[DFT (PBEsol)] Sn2GePb [P-4m2] (remark: doubtful): Fermi-surface average of v_F = 6.159 10⁵ m/s
[DFT (PBE)] L12 Ni3Ge: Fermi-surface average of v_F = 1.579 10⁵ m/s, arithmetic mean of the Voigt and Reuss shear moduli = 85.97 GPa, Young's modulus E in the Hill approximation = 224.0 GPa, stiffness matrix element C11 = 273.7 GPa, stiffness matrix element C12 = 146.7 GPa, stiffness matrix element C44 = 105.3 GPa [experimental value: C11 = 263 GPa (single crystal), C12 = 143 GPa (single crystal), C44 = 103 GPa (L12)]
[PW91] AgBiSe2 [P4/mmm] (remark: doubtful): Fermi-surface average of v_F = 3.659 10⁵ m/s
[vdW-DF] hcp In [P63/mmc] (remark: doubtful): Fermi-surface average of v_F = 11.16 10⁵ m/s
[DFT (r2SCAN)] CsCl-type MgRh [Pm-3m]: Fermi-surface average of v_F = 7.127 10⁵ m/s, temperature of fusion (T_fus) = 1704 K
[TPSS] LuAu2 [I4/mmm] (remark: doubtful): Fermi-surface average of v_F = 7.306 10⁵ m/s
[r²SCAN+rVV10] HgGeNP [P-6m2], on the lattice of HgSiNP (remark: doubtful): Fermi-surface average of v_F = 3.046 10⁵ m/s
[DFT (LDA)] fcc Sn (remark: doubtful): Fermi-surface average of v_F = 14.97 10⁵ m/s
[DFT (PBEsol)] Co3Fe [Pm-3m], on the lattice of Pt3Fe: Fermi-surface average of v_F = 2.624 10⁵ m/s, spin polarisation near the Fermi level = -76.10 %, arithmetic mean of the Voigt and Reuss shear moduli = 28.16 GPa, Young's modulus E in the Hill approximation = 65.87 GPa, stiffness matrix element C11 = 55.87 GPa, stiffness matrix element C12 = 21.89 GPa
[DFT (LDA)] Hf2SiGe [Pmmm] (remark: doubtful): Fermi-surface average of v_F = 4.620 10⁵ m/s
[DFT (PBEsol)] NiAg [R-3m], +1% uniaxial strain along [0001]: Fermi-surface average of v_F = 3.077 10⁵ m/s, E_strain = 0.853 meV/atom, uniaxial stress (tension positive) = 2.137 GPa
[DFT (PBEsol)] rock-salt AgF [Fm-3m]: Fermi-surface average of v_F = 2.148 10⁵ m/s